When TiVO4 in P-421m is calculated with DFT (PBEsol), the lattice constant a is 4.562 Å and the lattice constant c is 5.771 Å.

We ran DFT (PBE) on a Ga dopant on a Zn site in ordered Hg0.5Zn0.5Te in P3m1 (25% Ga-doped) and found that its lattice constant a is 4.580 Å, its lattice constant c is 7.477 Å, its mean distance from the doped site to its 4 nearest neighbours is 2.833 Å and its change in volume per atom is 2.441 %.

We ran DFT (PBEsol) on a B dopant on a Zn site in ordered Cd0.5Zn0.5Te in P3m1 ((0001)-oriented, in-plane biaxial strain of +1.5%, 1 of 9 sites doped) and found that its lattice constant a is 4.476 Å, its lattice constant c is 7.196 Å, its mean distance from the doped site to its 4 nearest neighbours is 2.392 Å and its change in volume per atom is -1.023 %.

When RuFe in Pm-3m is calculated with DFT (PBE), the lattice constant a is 2.960 Å, the density is 10.05 g/cm³, the mean distance to the nearest neighbour is 2.564 Å and the shortest distance between two atoms is 2.564 Å.

We ran r2SCAN meta-GGA on Cl substituting for Se in ThGeSe in I4/mmm (25% Cl) and found that its lattice constant a is 4.082 Å, its lattice constant c is 17.38 Å, its mean distance from the doped site to its 5 nearest neighbours is 3.097 Å and its change in volume per atom is -0.480 %.

When cubic CoGe is calculated with DFT (PBEsol), the lattice constant a is 4.575 Å, the density is 9.123 g/cm³, the mean distance to the nearest neighbour is 2.365 Å and the shortest distance between two atoms is 2.365 Å. In the lab, it shows a = 4.631 Å (B20 (FeSi type), X-ray powder diffraction). In the lab, CoGe (Ni3Sn4 type, C2/m) shows a density of 8.24 g/cm³ (pycnometric).

When ScGaAlN3 in P3m1 is calculated with DFT (PBE), the lattice constant a is 3.284 Å and the lattice constant c is 15.85 Å.

We ran DFT (PBEsol) on BeCu3O4 in P3m1 and found that its lattice constant a is 2.908 Å and its lattice constant c is 10.64 Å.

We ran DFT (PBEsol) on a (100) film of Li2AgCd (around 11 Å thick, {110} surface in the parent cubic setting) and found that its lattice constant a is 4.575 Å, its lattice constant b is 6.451 Å, its mean distance to the nearest neighbour is 2.738 Å and its height between the outermost atoms is 9.203 Å.

We ran DFT-LDA on Ga2BP3 in Cc and found that its lattice constant a is 6.212 Å, its lattice constant b is 10.85 Å, its lattice constant c is 6.154 Å, its density is 4.111 g/cm³, its mean distance to the nearest neighbour is 2.085 Å and its β of the conventional cell is 108.7 °.

We ran DFT (PBEsol) on a C dopant on a N site in Cu3N in Pm-3m (sublattice concentration 1/8) and found that its lattice constant a is 3.774 Å, its mean distance from the doped site to its 6 nearest neighbours is 1.880 Å and its change in volume per atom is 0.089 %.

When BaS2 in C2/c is calculated with DFT-LDA, the lattice constant a is 8.983 Å, the lattice constant b is 4.637 Å, the lattice constant c is 8.899 Å, the density is 4.085 g/cm³, the mean distance to the nearest neighbour is 2.434 Å and the mean distance from S to its nearest neighbour is 2.114 Å. As measured, BaS2 (C2/c) has a = 9.299, b = 4.736, c = 8.993 Å (diffraction, on the paper's own axes) and a density of 3.84 g/cm³ (YbS2 type, single crystal, X-ray density, X-ray diffraction).

We ran r2SCAN meta-GGA on a Cu dopant on a Zn site in HgZnSSe in P3m1 (sublattice concentration 1/9) and found that its lattice constant a is 4.070 Å, its lattice constant c is 6.746 Å, its mean distance from the doped site to its 4 nearest neighbours is 2.391 Å and its change in volume per atom is -0.728 %.

We ran r2SCAN meta-GGA on Nb substituting for Ta (site 1 of 2) in YLuTa2O8 in C2 (1 in 4) and found that its lattice constant a is 6.984 Å, its lattice constant b is 10.91 Å, its lattice constant c is 5.058 Å, its mean distance from the doped site to its 4 nearest neighbours is 1.895 Å and its change in volume per atom is 0.001 %.

We ran r2SCAN meta-GGA on Ga2AlP2As in P3m1 and found that its lattice constant a is 3.911 Å and its lattice constant c is 9.577 Å.

We ran r2SCAN meta-GGA on a Se dopant on a Te site in SnGeSTe in R3m (sublattice concentration 1/7) and found that its lattice constant a is 4.107 Å, its lattice constant c is 21.88 Å, its mean distance from the doped site to its 3 nearest neighbours is 2.624 Å and its change in volume per atom is -0.947 %.

We ran r2SCAN+D3(BJ) on LuOBiS2 in P4/nmm and found that its lattice constant a is 3.855 Å, its lattice constant c is 13.93 Å, its density is 7.445 g/cm³, its mean distance to the nearest neighbour is 2.441 Å and its mean spacing of the layers is 13.93 Å.

When alpha-GeSe in Pnma is calculated with rev-vdW-DF2, the lattice constant a is 11.07 Å, the lattice constant b is 3.899 Å, the lattice constant c is 4.373 Å, the density is 5.336 g/cm³, the mean distance to the nearest neighbour is 2.585 Å and the mean spacing of the layers is 5.534 Å. Experiment gives it a = 10.84 Å (orthorhombic layered alpha phase, powder, Pnma setting, X-ray diffraction reference card, on the paper's own axes) and a density of 5.529 g/cm³ (orthorhombic).

We ran DFT (PBEsol) on a Te dopant on a Br site in CsCl-type CsBr (sublattice concentration 1/16) and found that its lattice constant a is 4.267 Å, its mean distance from the doped site to its 8 nearest neighbours is 3.774 Å and its change in volume per atom is 1.444 %.

When Ag2O3 in Fdd2 is calculated with DFT (PBEsol), the lattice constant a is 10.44 Å, the lattice constant b is 12.82 Å and the lattice constant c is 3.684 Å. Measurements on Ag2O3 (Fdd2) find a = 10.49, b = 12.869, c = 3.664 Å (diffraction, on the paper's own axes).

When a Ti dopant on an In site (site 2 of 6) in In6AlAs7 in P1 (sublattice concentration 1/12) is calculated with r2SCAN meta-GGA, the lattice constant a is 4.261 Å, the lattice constant b is 9.532 Å, the lattice constant c is 10.45 Å, the mean distance from the doped site to its 4 nearest neighbours is 2.524 Å and the change in volume per atom is -0.692 %.

When a H dopant on a C site (next to 4 Nb and 2 Ta) in ordered Ta0.25Nb0.75C in C2/m (6.25% H-doped) is calculated with DFT (PBEsol), the lattice constant a is 10.42 Å, the lattice constant b is 3.141 Å, the lattice constant c is 5.444 Å, the mean distance from the doped site to its 6 nearest neighbours is 2.295 Å and the change in volume per atom is -0.284 %.

When CsCl-type PdIn is calculated with DFT (PBEsol), the lattice constant a is 3.248 Å. As measured, it has a = 3.243 Å.

When a Cd dopant on an In site in InI in C2/c (sublattice concentration 1/14) is calculated with r2SCAN meta-GGA, the lattice constant a is 4.941 Å, the lattice constant b is 12.83 Å, the lattice constant c is 4.668 Å, the mean distance from the doped site to its 7 nearest neighbours is 3.295 Å and the change in volume per atom is -2.433 %.

When a Cl dopant on an O site (site 6 of 6) in Ba2SrTi3O9 in P4mm (11.1% Cl-doped) is calculated with DFT (PBEsol), the lattice constant a is 3.972 Å, the lattice constant c is 13.30 Å, the mean distance from the doped site to its nearest neighbour is 2.655 Å and the change in volume per atom is 12.20 %.

We ran DFT (PBEsol) on a Zn dopant on an In site (6-fold site) in spinel AgIn5S8 (20% Zn-doped) and found that its lattice constant a is 10.67 Å, its mean distance from the doped site to its 6 nearest neighbours is 2.514 Å and its change in volume per atom is -3.870 %.

When SnSi4C3Ge2 in Cm is calculated with DFT (PBE), the lattice constant a is 6.061 Å, the lattice constant b is 3.498 Å and the lattice constant c is 14.97 Å.

We ran DFT (PBE) on Fe substituting for Ru in RuCu2Al6 in P-3m1 (1 in 4) and found that its lattice constant a is 4.068 Å, its lattice constant c is 10.29 Å, its mean distance from the doped site to its 8 nearest neighbours is 2.476 Å and its change in volume per atom is -0.699 %.

When L11 PtAg in R-3m is calculated with r2SCAN meta-GGA, the lattice constant a is 2.797 Å and the lattice constant c is 14.22 Å.

When ordered Ga0.8Al0.2Sb in Cm is calculated with DFT-LDA, the lattice constant a is 7.415 Å, the lattice constant b is 4.284 Å and the lattice constant c is 17.63 Å.

We ran DFT (PBE) on a Sb dopant on a Ge site in Si2CGe in P-4m2 (sublattice concentration 1/8) and found that its lattice constant a is 3.500 Å, its lattice constant c is 5.131 Å, its mean distance from the doped site to its 4 nearest neighbours is 2.494 Å and its change in volume per atom is 1.849 %.

We ran r2SCAN meta-GGA on a Ga dopant on a Si site in Y2AlSi2 in Immm (6.25% Ga-doped) and found that its lattice constant a is 4.088 Å, its lattice constant b is 5.708 Å, its lattice constant c is 8.767 Å, its mean distance from the doped site to its 3 nearest neighbours is 2.559 Å and its change in volume per atom is 0.419 %.